Simulation summary

Lu4Hf3O12 (P-1) | HSE | calculated Eg^dir 6.14 eV
BaCuScS3 (#63) | HSE | calculated Eg^dir 1.99 eV | calculated band gap with SOC 1.74 eV [experiment: band gap = 2.06 eV (powder, diffuse reflection spectroscopy), optical gap = 2.06 eV (at an unstated temperature, by diffuse reflectance, on a powder)]
gadolinium titanate pyrochlore | HSE | calculated Eg^dir 4.49 eV [experiment: band gap = 3.5 eV (cubic pyrochlore)]
erbium selenite (#2) | HSE (remark: 4f levels left out) | calculated Eg^dir 5.34 eV | calculated band gap with SOC 5.27 eV
La2IrO6 (P21/c) | HSE | calculated Eg^dir 2.02 eV
Zn2OS (#122) | HSE | calculated Eg^dir 2.59 eV
Al7VW12O48 (#1) | HSE | calculated Eg^dir 3.13 eV
Dy2HfO5 (#2) | HSE (remark: 4f levels left out) | calculated Eg^dir 5.70 eV
CaSnGeO5 (#15) | HSE | calculated Eg^dir 4.53 eV | calculated band gap with SOC 4.52 eV
ZnAlPS (R3m) | r2SCANh | calculated Eg^dir 3.19 eV | crystal density 3.22 g/cc | ΔE vs. competing phases -7 meV atom⁻¹
CuHg2GaTe4 (#121) | HSE | calculated Eg^dir 0.59 eV | calculated band gap with SOC 0.30 eV
Ag2CdSiTeSe3 (#8) | r2SCAN+rVV10 | calculated Eg^dir 0.73 eV
Ni2(TeO3)Cl2 (#11) | r2SCAN+U+rVV10 | calculated Eg^dir 2.89 eV
Ba4LaAu7F32 (P1) | HSE | calculated Eg^dir 4.35 eV | calculated band gap with SOC 4.15 eV
Sc3AlO6 (#148) | r2SCANh | calculated Eg^dir 6.02 eV | crystal density 3.92 g/cc | ΔE vs. competing phases 0 meV atom⁻¹
Rb2Zn3GeP4 (#21) | HSE | calculated Eg^dir 0.81 eV | calculated band gap with SOC 0.79 eV